First-principles data

rMS-RPBEl run on cubic Ba4STe3 (Pm-3m) finished: enthalpy of formation = -1.91 eV per atom
PBEsol+D3 run on hexagonal Al2C (P63/mmc) (remark: doubtful) finished: electronic DOS in a window of about ±0.2 eV centered on the Fermi energy = 0.064 states/eV per atom
PBEsol+DMFT run on cubic AlLiMoOs (F-43m), +1.2% isotropic strain within the (001) plane finished: largest persistent d-electron local moment in the paramagnet = 0.042 μ_B, largest instantaneous d-electron local moment = 1.748 μ_B, QP mass enhancement = 1.061
HSE06 hybrid DFT run on In2Ga2AlSb5 (R3m) finished: calculated minimum direct band gap = 0.323 eV
TPSS run on rhombohedral As2BrHSr4 (R-3m) finished: V/N = 30.5 A^3/atom
DFT (PBEsol) run on Ir2Si3 (P-3m1) finished: resistivity ρ at 300 K = 19.1 uOhm cm
WC run on hexagonal Al5Rh3 (P-6m2) (remark: doubtful) finished: electronic DOS in a window of about ±0.2 eV centered on the Fermi energy = 0.531 states/eV per atom
optB88-vdW run on cubic Ni2SbZn (Fm-3m) finished: electronic DOS in a window of about ±0.2 eV centered on the Fermi energy = 0.381 states/eV per atom, average vF = 6.402 10⁵ m/s
PET-MAD-S 1.6 (machine-learned potential) run on tetragonal SiS2 (I-42d), -1.5% uniaxial strain along [001] finished: V/N = 22.4 A^3/atom; vs observed: unstrained SiS2 (I-42d): volume 21.34 Å³/atom (diffraction)
SevenNet-0 (machine-learned potential) run on Hg3Mg2Se5 (R3m) finished: lowest ω_opt(Γ) (< 0 if imaginary) = 17.42 cm-1
DFT (PBEsol) run on trigonal GeIn2STe2 (P3m1) finished: incompressibility = 50 GPa
HSE06+D3 run on monoclinic Br2ClI (C2/m), -1.5% isotropic strain within the (001) plane finished: calculated minimum direct band gap = 2.279 eV, strain-induced change in total energy = 0.700 meV/atom, average in-plane stress (tensile positive) = -0.205 GPa